At the MACE-MPA-0 (machine-learned potential) level, LaCr<sub>2</sub>Si<sub>2</sub> (space group I4/mmm) (+1.6% [110] uniaxial strain) shows a V/N of 18.2 Å3/atom.

According to r²SCAN, Pt8Al (space group I4/mmm) (-2% uniaxial strain along [001]) has a calculated band gap of 0.00 eV.

According to rev-vdW-DF2, PbZrO<sub>3</sub> (space group Pbam) (+3% (001) biaxial strain) has a calculated smallest valence-to-conduction band gap at the same k-point of 2.789 eV.

At the r²SCANh level, SNF (space group P-421c) (at 2 GPa) shows a calculated band gap of 4.48 eV.

At the optPBE-vdW level, Sn4SiCGe4 (space group P1) shows a V/N of 25.1 Å3/atom.

At the PET-OMAD-S (machine-learned potential) level, Sr<sub>2</sub>Se<sub>3</sub> (space group P-1) shows a lowest optical phonon frequency at Γ (imaginary shown as negative) of 68.38 cm⁻¹.

At the GGA-PBEsol level, Ta<sub>2</sub>Ir<sub>5</sub>Rh (space group Amm2) shows a V/N of 14.6 Å3/atom.

According to GGA-PBEsol, Ba<sub>4</sub>AsS<sub>3</sub> (space group Pm-3m) (+1.2% (111) biaxial strain) has a V/N of 33.0 Å3/atom.

As measured, BiNbO4 (Pnna) has a band gap of 3.08 eV (powder, diffuse reflectance). According to HSE, BiNbO<sub>4</sub> (space group P2/c) has a calculated band gap of 3.34 eV.

According to GGA-PBEsol, PtCuZn<sub>4</sub> (space group C2/m) (remark: without LO-TO splitting) has a highest-frequency Γ mode without LO–TO splitting of 210 cm⁻¹.

According to HSE, CrPtF<sub>6</sub> (space group P-31c) has a magnetization M of 0.25 μB per atom.

As measured, HgS (F-43m) has a volume of 25.05 Å³/atom (diffraction). At the Stillinger-Weber (force field) level, HgS (space group R3m) shows a V/N of 25.1 Å3/atom.

According to GGA-PBEsol, Fe6SnSi (space group P4/mmm) (+3.6% uniaxial strain along [110]) has a density of states N(E) averaged over approximately E<sub>F</sub> ± 0.2 eV of 0.810 states/eV per atom, a DOS spin polarization near E<sub>F</sub> of -23.23 %, a maximum atom-resolved spin moment of 2.612 μ_B, an E<sub>strain</sub> of 3.263 meV atom⁻¹ and a uniaxial stress σ (positive in tension) of 1.799 GPa.

At the r²SCAN level, Rb<sub>2</sub>SCl<sub>4</sub>Br<sub>2</sub> (space group I4/mmm) shows an electron effective mass m* of 0.50 m0.

At the r²SCAN level, VAu (space group Pm-3m) shows a V/N of 16.4 Å3/atom.

At the HSE level, Ba<sub>3</sub>In<sub>2</sub>O<sub>6</sub> (space group I4/mmm) shows a calculated smallest valence-to-conduction band gap at the same k-point of 2.818 eV and a median of the optical transition energies of 9.214 eV.